First-principles data

According to HSE06 hybrid DFT, the Ru_Ag defect in AgBC4N4 (P-43m) (1-in-4 replacement) has a computed largest spacing between adjacent energy levels near the Fermi level of 3.040 eV, a computed occupied-unoccupied gap of 3.040 eV, a net μ_spin per cell of 3 Bohr magnetons and a largest on-site spin moment of 2.010 Bohr magnetons.
At the r2SCAN+D3(BJ)-ATM level, a neutral Cu interstitial in Hf5SSe9 (P3m1) (60-atom cell) shows a computed largest spacing between adjacent energy levels near the Fermi level of 0.577 eV and a computed occupied-unoccupied gap of 0.000 eV.
At the DFT (PBEsol) level, a neutral O vacancy (next to 2 Cr and 1 Mn) in MnCr2TeO8 (Cmmm) (24-atom cell) (remark: not the ground state) shows a density of electronic states g(E) within roughly 0.4 eV on either side of the Fermi level of 0.364 states/eV per atom, a spin polarisation of the electronic states near the Fermi level of 56.45 %, a net μ_spin per cell of 16.34 Bohr magnetons and a largest on-site spin moment of 2.640 Bohr magnetons.
At the v2-sregTM level, the v_Sr^0 defect (5-fold site) in Sr3Ca2Al5Sn (P-6m2) (33 atoms/cell) shows a density of electronic states g(E) within roughly 0.4 eV on either side of the Fermi level of 0.474 states/eV per atom.
According to EV93, a 2D slab of ScSeCl (Pmmn) (3L) has an ionization potential of 5.8 eV.
At the HSE06 hybrid DFT level, the Pt_Ge defect in monoclinic In2Ge2O7 (1-in-6 replacement) shows a computed largest spacing between adjacent energy levels near the Fermi level of 2.344 eV and a computed occupied-unoccupied gap of 2.344 eV. In experiments on undoped In2Ge2O7 (C2/m), the band gap is 4.43 eV.
According to WC, Cd2Al3InO8 (R-3m) (remark: doubtful: it includes the strain energy of another functional's geometry) has an enthalpy of mixing ΔH_mix from the Fd-3m end members CdIn2O4 and CdAl2O4 of 18.02 meV per atom.
According to r2SCAN+D3(BJ), VSn2S5Se (Cm) has a largest on-site spin moment of 1.244 Bohr magnetons.
According to MS1, IrCu2Al9 (P4/mmm) has a density of electronic states g(E) within roughly 0.4 eV on either side of the Fermi level of 0.331 states/eV per atom.
At the mTASK level, Al5As2P2Sb (Imm2) shows a m_h* (harmonic average over directions) of 0.356 m_e.
At the r2SCAN meta-GGA level, zinc blende MgS shows a speed of sound (longitudinal, polycrystalline) of 6.578 km s⁻¹, a transverse wave speed c_T in a polycrystalline solid of 3.222 km s⁻¹ and a Debye temperature from elastic constants of 381.1 K.
At the DFT (PBEsol) level, Ni3Ge(100) (I4/mmm) (9.0 Å thick) shows a computed bandgap energy of 0.0 eV.
At the PET-OMat-S (machine-learned potential) level, the v_Sn^0 defect (next to 5 Se and 1 Te) in Sn2Ge3Se4Te (Cm) (relative to the pure elements, supercell of 30 atoms) shows an E_f of 0.7 eV.
According to MS-B86bl, a neutral Mg-on-Hf antisite in Mg2HfO4 (I41/amd) (28-atom cell) has a net μ_spin per cell of 1.998 Bohr magnetons and a largest on-site spin moment of 0.373 Bohr magnetons.
At the DFT (PBEsol) level, Ga substituting for Cd (site 3 of 3) in Cd3Zn2S3Te2 (Cm) (1 in 9) (remark: doubtful: the moment doesn't fit the electron count, so bands are partly filled on this k-mesh) shows a net μ_spin per cell of 0.556 Bohr magnetons and a largest on-site spin moment of 0.099 Bohr magnetons.
At the TM level, Li2BaAs2(100) (I4/mmm) (9.0 Å thick) shows an ionization potential of 2.9 eV.
At the BEEF-vdW level, CuHg2GaS4 (I-4) shows an elastic stiffness constant C33 of 68.36 GPa, an elastic stiffness constant C44 of 30.21 GPa and an isotropic Poisson ratio (VRH) of 0.331.
According to DFT-LDA, In3GaSb2As2 (Amm2) has a cell volume per atom of 31 Å³/atom.
At the MACE-MPA-0 (machine-learned potential) level, the Si_Al defect in NbPd2Al (P4/mmm) (1-in-8 replacement) shows a ΔE_sub of 0.7 eV.
According to r2SCAN meta-GGA, Cs2I3BrF2 (I4mm) has an E_f of -1.6 eV atom⁻¹.
According to r2SCAN+rVV10, MgMnCu2S4(100) (I-42m) (8.0 Å thick) (remark: doubtful: it includes the strain energy of another functional's geometry) has a surface energy γ of 1.1 J/m².
According to HSE03, the Hf_Al^0 defect (site 3 of 4) in ScHf2Al9 (P4/mmm) (24 atoms/cell) has a density of electronic states g(E) within roughly 0.4 eV on either side of the Fermi level of 0.324 states/eV per atom.
At the HISS level, the (101) surface of scheelite-type LuVO4 (I41/a) (4.5 Å film) shows a computed bandgap energy of 5.9 eV. In experiments on bulk LuVO4 (I41/amd), the band gap is 3.87 eV (luminescence excitation spectra).
At the BLYP level, the v_Na^0 defect (9-fold site) in Na3As-type Na3P (24 atoms/cell) shows a net μ_spin per cell of 0.985 Bohr magnetons and a largest on-site spin moment of 0.271 Bohr magnetons.